First-principles data

With PET-OMat-S+D3(BJ) (machine-learned potential), we obtain for rutile tin(IV) oxide (-3.6% biaxial strain in the (100) plane) a volume of 12.1 Å³/atom. When unstrained SnO2 (P42/mnm) is measured, the volume is 11.91 Å³/atom (diffraction).
Calculations on CdSe (space group P42/mnm) with PBEsol yield a volume of 29.8 Å³/atom. Experiment gives CdSe (P63mc) a volume of 28.05 Å³/atom (diffraction).
Calculations on cubic TiPdCuIn (space group F-43m, #216) with BEEF-vdW yield a volume of 16.4 Å³/atom.
Calculations on TiAu4Al3 (space group P4/mmm) with HSEsol yield a volume of 15.9 Å³/atom.
Calculations on trigonal Rb2LiAlF6 (space group P-3m1, #164) with LDA yield a volume of 13.4 Å³/atom.
With HISS, we obtain for cubic AlPd3 (space group Pm-3m, #221) a volume of 14.5 Å³/atom.
With PBEsol, we obtain for Ta2Ru3 (space group I4/mmm) a volume of 15.4 Å³/atom.
With PBEsol, we obtain for Mn2FeSn3 (space group Cmmm) a volume of 17.6 Å³/atom.
Calculations on rhombohedral LiCdP (space group R-3m, #166) with r2SCAN yield a volume of 19.1 Å³/atom.
Calculations on NbPO5 (space group P4/nmm) (+0.8% biaxial strain in the (100) plane) with HSE06 yield a volume of 12.4 Å³/atom. Experimentally, unstrained NbPO5 (P4/n) has a volume of 11.97 Å³/atom (298 K, diffraction).
With r2SCAN-L, we obtain for tetragonal YRh2NiB (space group P4/mmm, #123) (+2% uniaxial strain along [100]) a volume of 14.2 Å³/atom.
With r2SCAN, we obtain for MgTaRh2 (space group I4/mmm) a volume of 15.2 Å³/atom.
Calculations on tetragonal VTa2B2 (space group P4/mbm, #127) with PET-OMAD-S (machine-learned potential) yield a volume of 11.4 Å³/atom.
Calculations on MgZn2SeTe2 (space group P3m1) (+1.2% uniaxial strain along [0001]) with PBEsol yield a volume of 27.8 Å³/atom.
With PET-MAD-S 1.6 (machine-learned potential), we obtain for monoclinic NaLi3Be2Te3S (space group Cm, #8) a volume of 21.3 Å³/atom.
With PBEsol, we obtain for orthorhombic In2SSe2 (space group Imm2, #44) a volume of 27.5 Å³/atom.
Calculations on tetragonal TaVSn2 (space group I4mm, #107) (at 2 GPa) with MS-B86bl yield a volume of 20.3 Å³/atom.
With HSE06, we obtain for orthorhombic NbPt (space group Amm2, #38) a volume of 16.4 Å³/atom.
Calculations on rhombohedral In5N2P2As (space group R3m, #160) with HSE06 yield a volume of 21.8 Å³/atom.
With MACE-MPA-0 (machine-learned potential), we obtain for tetragonal NiSn4 (space group I4/mmm, #139) (+1.2% biaxial strain in the (001) plane) a volume of 24.7 Å³/atom.
Calculations on orthorhombic LiGaSeS (space group I2_12_12_1, #24) with r2SCAN+D4 yield a volume of 21.3 Å³/atom.
With r2SCAN, we obtain for orthorhombic Mn2RhB2 (space group Cmmm, #65) a volume of 10.0 Å³/atom.
Calculations on Pb4S2SeTe (space group P4mm) with PBEsol yield a volume of 28.6 Å³/atom.
Calculations on tetragonal Cd2Zn3Te5 (space group I-4m2, #119) with PBEsol yield a volume of 30.3 Å³/atom.